DFT results

Within r²SCAN, InAl4P3As2 (R3m) (at 3 GPa) is found to have a volumetric strain of -3.443 %. Within OFR2, CaRhSn5 (P4/mmm) is found to have a N(E) within ~0.2 eV of EF of 0.344 states/eV per atom. Within HSE06, trigonal Cu2Pd (P-3m1, trigonal) is found to have a N(E) within ~0.2 eV of EF of 0.296 states/eV per atom and a ⟨vF⟩ of 9.639 10⁵ m/s. wurtzite BP (P63mc) (+0.8% uniaxial strain along [11-20]) was studied in vdW-DF3-opt2, where its cell volume per atom equals 11.8 Å3/atom. In the lab, unstrained BP (F-43m) shows a volume of 11.68 Å³/atom (diffraction). Within HSE06, tetragonal B2NbTi2 (P4/mbm, tetragonal) is found to have a ΔEf of -0.62 eV per atom. Within r²SCAN, PtTe5 (P2/m) is found to have a unit-cell parameter a of 5.211 angstrom, a b of 4.130 angstrom, a lattice constant c of 8.396 angstrom, a D_calc of 7.657 g/cm^3, an average nearest-neighbor distance ⟨dNN⟩ of 2.776 angstrom and an avg. distance from Pt to its 6 NNs of 2.727 angstrom. orthorhombic MgN2Ti (Pnma, orthorhombic) was studied in r²SCAN, where its calculated electronic band gap equals 0.93 eV. Within GFN1-xTB (tight binding), orthorhombic GeSi4Sn3 (Cmm2, orthorhombic) is found to have a Poisson's ratio from the Hill-averaged bulk and shear moduli of 0.340, a calculated Vickers hardness (empirical relation) of 3.680 GPa, a polycrystalline longitudinal elastic wave velocity vl of 4.697 km s⁻¹, a polycrystalline transverse sound velocity of 2.315 km s⁻¹ and a Debye temperature ΘD from the average sound velocity of 265.7 K. Within rVV10, rhombohedral BrIPb (R-3m, rhombohedral) (at 2 GPa) is found to have a cell volume per atom of 35.8 Å3/atom. vacancy-ordered double perovskite rubidium hexachlorostannate was studied in PBEsol (remark: without LO-TO splitting), where its highest-frequency Γ mode without LO–TO splitting equals 299 cm-1. Measurements on Rb2SnCl6 (Fm-3m) find a highest zone-centre phonon of 318.2 cm⁻¹ (single crystal, 295 K, Raman). orthorhombic BaITe (Immm, orthorhombic) was studied in evGW0@PBEsol, where its calculated electronic band gap equals 2.56 eV. orthorhombic C3OTi4 (Cmmm, orthorhombic) was studied in r²SCAN, where its bulk resistivity at room temperature equals 16.3 μΩ-cm. Within PET-OMAD-S (machine-learned potential), orthorhombic HgMgS2 (Pmc2_1, orthorhombic) is found to have an isotropic shear modulus μ (Hill approximation) of 15.24 GPa, a VRH Young's modulus of 41.97 GPa, a ΔE relative to P-4m2 of -1.50 meV per atom, a Poisson's ratio from the Hill-averaged bulk and shear moduli of 0.377, a polycrystalline longitudinal elastic wave velocity vl of 3.912 km s⁻¹ and a polycrystalline transverse sound velocity of 1.740 km s⁻¹. Within r²SCAN, AlB2N3 (I-4m2) (at 4.5 GPa) is found to have a unit-cell parameter a of 2.699 angstrom, a lattice constant c of 11.84 angstrom, a D_calc of 3.489 g/cm^3, an average nearest-neighbor distance ⟨dNN⟩ of 1.641 angstrom, a shortest N nearest-neighbour distance of 1.605 angstrom and a distance from nitrogen to the furthest atom in its first coordination sphere of 1.612 angstrom. Within PET-OMat-S (machine-learned potential), hexagonal AlCaCu (P-6m2, hexagonal) (remark: doubtful: it relaxed to a cell whose proportions differ from the given one's by over 8%) is found to have a ΔEf of -0.20 eV per atom. Within PBEsol, orthorhombic NbPd2 (Cmcm, orthorhombic) is found to have a ΔEf of -0.42 eV per atom.